Calculated properties

LAK run on BiScO2S (No. 187), neutral scandium antisite on the bismuth site, 30 atoms per supercell finished: computed widest gap near the Fermi level = 2.453 eV, computed gap between filled and empty levels = 2.453 eV
PBE0 run on scandium aluminum nitride (ScAlN2) (No. 160), carbon-on-nitrogen substitution (next to 3 Al and 1 Sc), on 1 of 14 sublattice sites (remark: doubtful) finished: computed widest gap near the Fermi level = 3.184 eV
r2SCAN+rVV10 run on titanium tin nitride (Ti3Sn3N8) (No. 174), carbon-on-nitrogen substitution (next to 3 Ti), C doping level: 12.5% finished: computed widest gap near the Fermi level = 0.996 eV, computed gap between filled and empty levels = 0.000 eV
hybrid DFT (HSE06) run on t-HfO2, yttrium-on-hafnium substitution, +0.75% (001) epitaxial strain, dopant fraction 1/8 finished: computed widest gap near the Fermi level = 6.030 eV, computed gap between filled and empty levels = 0.000 eV, net spin moment of the cell = 1 μB, largest spin moment on one atom = 0.079 μB; vs measured: undoped HfO2 (P21/c): band gap 5.9 eV
hybrid DFT (HSE06) run on BiSbSTe2, As substituting for Te (next to 3 Sb) in a sheet, 12.5% As (remark: doubtful: the cells may be in different spin or electronic states, so their differences needn't come from the stated change) finished: computed widest gap near the Fermi level = 1.079 eV
HSE06@PBE run on cadmium mercury tin sulfide (CdHgSnS4) (No. 82), neutral tin antisite on the mercury site, 35 atoms per supercell finished: computed widest gap near the Fermi level = 1.062 eV, computed gap between filled and empty levels = 1.062 eV
DFT (LDA) run on cubic diamond (C), substitutional antimony, on 1 of 54 sublattice sites finished: computed widest gap near the Fermi level = 3.644 eV, computed gap between filled and empty levels = 0.000 eV; vs measured: undoped C (diamond, Fd-3m): band gap 5.5 eV (bulk)
PW91 run on strontium zirconium titanium oxide (Sr3ZrTi2O9) (No. 147), bismuth-on-titanium substitution, on 1 of 6 sublattice sites finished: computed widest gap near the Fermi level = 1.271 eV, computed gap between filled and empty levels = 0.077 eV